DFT results

Crystal; Symmetry; Case; expt.; Theory; Result
Pb₆SnSTe₆; R3m; -; -; r2SCAN meta-GGA; mean atomic volume 33.2 A^3/atom
Cs₂NbBr₄I₂; I4/mmm; -; -; SevenNet-l3i5 (machine-learned potential); mean atomic volume 40.9 A^3/atom
PtCo8; I4/mmm; -; -; PET-OMat-S (machine-learned potential); lowest optical phonon frequency at Γ (imaginary shown as negative) 121.2 1/cm
Ta₆NbMo₅; Immm; -; -; GGA-PBEsol; E_form -0.15 eV/atom
Pb₂YSbO₆; Fm3̄m; -; Pb2YSbO6 (C2/c): volume 14.33 Å³/atom (300 K, diffraction); r2SCAN meta-GGA; mean atomic volume 14.5 A^3/atom
VSiP; P4/nmm; constrained to the TaSiP lattice; -; SevenNet-l3i5 (machine-learned potential); K0 146 GPa
C₂Cl₃N; P2₁/c; at p = 1.5 GPa; -; r²SCAN+D4; mean atomic volume 18.7 A^3/atom
FeB; Pnma; spins alternating (010) planes; FeB (Pnma): saturation moment per atom 0.549 μB (powder, magnetometry); LDA (VWN); magnetic moment per atom 0.00 μ_B/atom
VCoNiSi₃; R3m; uniaxial ε_[11̄00] = +2.25%, ε⊥ = 0; -; HSE06 hybrid DFT; "absorption edge at α = 10 μm⁻¹ 1.485 eV; optical reflectance for 589 nm light 53.09 %; index of refraction n for 589 nm light 4.883; imaginary refractive index (589 nm) 2.651; index of refraction n for 193 nm light 1.887; imaginary refractive index (193 nm) 2.690"
Ag₂MgCl₂Br₂; Cmmm; -; -; SevenNet-0+D3(BJ) (machine-learned potential); mean atomic volume 24.5 A^3/atom
CeCoGeH; P4/nmm; (110) in-plane biaxial strain of -1.6%; unstrained CeCoGeH (P4/nmm): volume 15.78 Å³/atom (diffraction); GGA-PBEsol; mean atomic volume 13.8 A^3/atom
Mg₄PdCu₃; P4/mmm; -; -; SevenNet-0 (machine-learned potential); lowest optical phonon frequency at Γ (imaginary shown as negative) 56.86 1/cm